CdSnHg2Se4 in Pmn2_1, No. 31 / HSE06 / mean atomic volume 31 Å^3/atom
tungsten(VI) oxide (WO3) in Pbcm, No. 57, sulfur replacing oxygen (site 1 of 3), site fraction 1/24 / HSE06 / calculated largest spacing between adjacent energy levels near the Fermi level 1.720 eV / calculated gap between the highest occupied and lowest unoccupied levels 1.720 eV [lab value: undoped WO3 (monoclinic, P21/c): band gap 2.8 eV]
Sc3Ni8In in P3m1, No. 156 / MS0 / density of states within about 0.4 eV of the Fermi energy 0.815 states/eV per atom
AgAlS2 in P3m1, Pb substituting for Al, 1 in 9 / r²SCAN / cell length a 3.582 Å / c 6.829 Å / average of the 6 shortest interatomic distances from the doping site 2.723 Å / ΔV/V (per-atom volumes) 3.380 %
lanthanum vanadate (LaVO4) in I4_1/a, No. 88, (001) facet, 11.9 Å thick film / HSE06 / calculated Eg 4.6 eV [lab value: bulk LaVO4 (monoclinic monazite, P21/c): band gap 3.4 eV (powder, 300 K, diffuse reflectance)]
Cd4SnSe5 in I4/mmm, No. 139 / r²SCAN / cell length a 4.072 Å / c 28.66 Å / D_calc 6.731 g/cm³ / mean NN distance 2.828 Å / minimum interatomic distance 2.809 Å
FeNiGa2 in P4/mmm, No. 123, silicon replacing gallium, site fraction 1/16 / GGA-PBEsol / density of states within about 0.4 eV of the Fermi energy 0.572 states/eV per atom
AgSeO3, neutral selenium vacancy in a sheet, cell size N_atoms = 20 / GGA-PBEsol (remark: doubtful) / WF 6.2 eV
barium hafnium sulfide (BaHfS3) in Cmmm, No. 65, bismuth replacing hafnium, site fraction 1/6 / HSE06 / calculated largest spacing between adjacent energy levels near the Fermi level 1.643 eV / calculated gap between the highest occupied and lowest unoccupied levels 0.306 eV / total spin moment per cell 1 μ_B / highest spin magnetic moment among all atomic sites 0.148 μ_B
ordered Mg0.25Cd0.75Se0.25Te0.75 in P3m1, No. 156 / HSE06 / calculated largest spacing between adjacent energy levels near the Fermi level 1.407 eV / calculated gap between the highest occupied and lowest unoccupied levels 1.407 eV
HoRu2Ge2 in I4/mmm, (100) surface, 8.4 Å film / GGA-PBEsol / magnetic moment 0.7 μ_B/atom
GdBiO3 in Cm, No. 8, neutral oxygen vacancy (site 2 of 4), 30-site supercell, all Δμ = 0 relative to the elemental phases / SevenNet-0 (machine-learned potential) / formation energy 4.2 eV
Y4HfZr2O12 in P-1, No. 2 / r²SCAN-L (remark: doubtful: it includes the strain energy of another functional's geometry) / Y4Zr3O12–Y4Hf3O12 mixing energy (P-1 endmembers as reference) -3.432 meV/atom
Cd6S2SeTe3 in Cm, No. 8, neutral copper at an interstitial site, cell size N_atoms = 36 / GGA-PBEsol / calculated largest spacing between adjacent energy levels near the Fermi level 0.323 eV / calculated gap between the highest occupied and lowest unoccupied levels 0.000 eV
VWAsP in Pmn2_1, No. 31 / PET-OMAD-S (machine-learned potential) / heat of formation -0.5 eV/atom
Fe5Sn in C2/m, No. 12 / r²SCAN / cell length a 8.908 Å / unit-cell edge length b 4.176 Å / c 5.202 Å / D_calc 8.401 g/cm³ / mean NN distance 2.505 Å / conventional-cell β 125.6 °
Sr2SnS3Se in Ama2, neutral Se vacancy, 28-atom cell / HSE06 / calculated largest spacing between adjacent energy levels near the Fermi level 2.470 eV / calculated gap between the highest occupied and lowest unoccupied levels 2.470 eV
RuAl12 in Im-3, neutral Al vacancy, 26-atom cell / GGA-PBEsol / density of states within about 0.4 eV of the Fermi energy 0.301 states/eV per atom
cadmium silicon phosphide (CdSiP2) in I-42d, No. 122, boron replacing silicon, 25% B doping / N12 / calculated largest spacing between adjacent energy levels near the Fermi level 1.369 eV / calculated gap between the highest occupied and lowest unoccupied levels 0.000 eV [lab value: undoped CdSiP2 (chalcopyrite, I-42d): band gap 2.2 eV (298 K)]
Cs2KMoBrCl5 in I4mm, No. 107 / optPBE-vdW (remark: doubtful) / effective mass of electrons 2.18 mₑ
Co5Pt6Cu, (010)-cut slab, thickness ≈ 11 Å, indexed as {110} in the underlying tetragonal cell, Fe substituted for the outermost Co / HSE06 (remark: doubtful: the cells may be in different spin or electronic states, so their differences needn't come from the stated change) / density of states within about 0.2 eV of the Fermi energy 0.330 states/eV per atom / spin polarisation of the electronic states near the Fermi level -35.32 % / highest spin magnetic moment among all atomic sites 3.690 μ_B
PuGe3 in Pm-3m, No. 221, silicon replacing germanium, 8.33% Si doping / r²SCAN (remark: not the ground state) / density of states within about 0.4 eV of the Fermi energy 0.899 states/eV per atom / spin polarisation of the electronic states near the Fermi level 46.19 % / total spin moment per cell 19.91 μ_B / highest spin magnetic moment among all atomic sites 4.910 μ_B
(110)-oriented YScN2 surface in I4_1/amd, No. 141, 16.6 Å thick film / HSE06 / γ_surf 2.3 J m-2
VFeGa in I4mm, No. 107 / MACE-MPA-0 (machine-learned potential) / mean atomic volume 13 Å^3/atom
ordered Mg0.5Zn0.5Pb2Sn2Te5 in Pm, No. 6 / HSE06 / calculated Eg 0.5 eV
(101)-oriented Cs2SnBr4I2 surface in I4/mmm, No. 139, 12.8 Å thick film / r²SCAN / γ_surf 0.1 J m-2
La2Ir4InAs3 in P-4m2, neutral He interstitial, 30-atom cell, from the pure elements / GGA-PBEsol / formation energy 1.9 eV
Ba2CaBiO6 in R-3, No. 148, neutral oxygen vacancy, cell size N_atoms = 30 / v2-sregTM / density of states within about 0.4 eV of the Fermi energy 0.619 states/eV per atom
thallium hexafluorogermanate (Tl2GeF6) in P-3m1, No. 164, (11-20) facet, 5.8 Å thick film / LDA / ionization potential (IP) 7.6 eV
(100)-oriented FeNi5Ga2 surface in I4/mmm, No. 139, 3.7 Å thick film / GGA-PBEsol / mean NN distance 2.367 Å / slab thickness between the outermost nuclei 2.479 Å / minimum interatomic distance 2.337 Å
Zr3IrN in Cmcm, No. 63, neutral boron at an interstitial site, cell size N_atoms = 30 / r²SCAN+SOC / density of states within about 0.4 eV of the Fermi energy 0.544 states/eV per atom
Sr4Bi2Sb in I-42d, No. 122, silicon replacing antimony, site fraction 1/4 / HSE06 / density of states within about 0.4 eV of the Fermi energy 0.577 states/eV per atom